rhombohedral MgS2 (space group R-3m), starting from the R-3m structure by PBE+D3(BJ) → volume 20.6 Å³/atom
Sn2Se3Te (space group P-3m1) by r2SCAN+D3(BJ) → density of states within about 0.4 eV of the Fermi level 0.164 states/eV per atom
Sn2Cd2SSe3 (space group Pm), at 2 GPa by rev-vdW-DF2 → density 6.346 g/cm³, mean distance to the nearest neighbour 2.742 Å, mean distance from the Cd site to its first shell of neighbours 3.005 Å
tetragonal La6ZnPbC2 (space group P4/mmm) by SevenNet-l3i5 (machine-learned potential) → formation energy -0.32 eV/atom
RuIrSi2 (space group P21) by DFT (PBEsol) → mean distance from the Ir site to its 13 nearest neighbours 2.693 Å
tetragonal TiNbN2 (space group P4/mmm), +1% strain applied along the [100] axis by DFT (PBE) (remark: doubtful) → energy relative to the unstrained cell 0.717 meV/atom
monoclinic LiMnO2 (lithium manganese(III) oxide) (space group P2/c), at a pressure of 4 GPa by PBE0 → largest spin moment on one atom 3.686 μB; vs measured: LiMnO2 (Pmmn) at ambient pressure: ordered moment = 3.69 μB (for Mn, 11 K, neutron powder diffraction)
trigonal In3GaTeSe3 (space group P3m1), at a pressure of 1 GPa by PBE+D3(BJ) (remark: without LO-TO splitting) → highest zone-center phonon frequency 254 cm-1
tetragonal PtPd3CuAl3 (space group P4mm) by DFT (PBE) → formation energy -0.75 eV/atom
trigonal Pt7Rh3 (space group P3m1) by PET-OMat-S (machine-learned potential) (remark: without LO-TO splitting) → highest zone-center phonon frequency 212 cm-1
orthorhombic SrCaGe (space group Pnma) by PET-OMAD-S (machine-learned potential) → volume 29.5 Å³/atom; vs measured: volume = 30.77 Å³/atom (diffraction)
rhombohedral LaGa3B4O12 (space group R32) by HSE06 hybrid DFT → computed band gap 6.19 eV
δ′-niobium mononitride by PET-OMAD-S (machine-learned potential) → volume 10.4 Å³/atom; vs measured: volume = 10.55 Å³/atom (diffraction)
monoclinic Mg2GeSiN4 (space group Pc) by DFT-LDA → hole mass (harmonic mean over directions) 1.469 m_e
half-Heusler LuAuSn, at a pressure of 2 GPa by DFT (PBEsol) (remark: without LO-TO splitting) → highest zone-center phonon frequency 158 cm-1
monoclinic Ga2Al3BN6 (space group Cm) by DFT (PBE) → mean electron effective mass 0.29 m_e